| formula | symmetry | system | measured | theory | remark | volume [Å^3/atom] |
|---|---|---|---|---|---|---|
| CaCdS2O8 | Amm2 | +1.2% uniaxial strain along [100] | - | SevenNet-0 (machine-learned potential) | - | 13.1 |
| YFe5 | P6/mmm, hexagonal | - | volume 13.90 Å³/atom (diffraction) | DFT-PBEsol | - | 13.5 |
| BiSbSe3 | R3m, rhombohedral | pressurized to 8 GPa | - | DFT-PBEsol | - | 23.1 |
| SnZn3Te4 | P4/mmm, tetragonal | pressurized to 4 GPa | - | DFT-PBE | - | 24.5 |
| B2NAs | P-4m2, tetragonal | -1.5% uniaxial deformation along [001] | - | PET-OMat-S (machine-learned potential) | - | 9.6 |
| sphalerite ZnTe | - | biaxially strained by -1% in the (001) plane | unstrained ZnTe (F-43m): volume 28.08 Å³/atom (diffraction) | PET-MAD-S 1.6 (machine-learned potential) | - | 28.3 |
| VMnN | I41md, tetragonal | +3% uniaxial deformation along [100] | - | DFT-PBE | doubtful | 10.3 |
| Ga5AlAs6 | R3 | +2.4% biaxial strain in the (0001) plane | - | GFN1-xTB (tight binding) | - | 24.5 |
| Pt2Si | I4/mmm, tetragonal | biaxially strained by +2.4% in the (110) plane | unstrained Pt2Si (I4/mmm): volume 15.49 Å³/atom (diffraction) | DFT-r2SCAN | - | 16.0 |
| ordered LiTa0.5Nb0.5O3 | C2/m, monoclinic | - | - | MACE-MPA-0 (machine-learned potential) | - | 12.6 |
| ZrPtS4 | P2/m, monoclinic | - | - | PBE+D3(BJ) | - | 19.6 |
| YZrFe2Co2 | Imm2, orthorhombic | - | - | MACE-MPA-0 (machine-learned potential) | - | 15.0 |
| BaAgAs | P63/mmc, hexagonal | biaxially strained by +1.5% in the (10-10) plane | unstrained BaAgAs (P63/mmc): volume 27.32 Å³/atom (diffraction) | DFT-PBEsol | - | 27.5 |
| Hg7S2Se5 | R3m, rhombohedral | - | - | rev-vdW-DF2 | - | 29.6 |
| Ta2MoSi6 | Immm, orthorhombic | - | - | PET-OMat-S (machine-learned potential) | - | 14.4 |
| PbGeO3 | Cm, monoclinic | -1% uniaxial deformation along [100] | unstrained PbGeO3 (R-3): volume 17.08 Å³/atom (293 K, diffraction) | DFT (LDA) | - | 14.2 |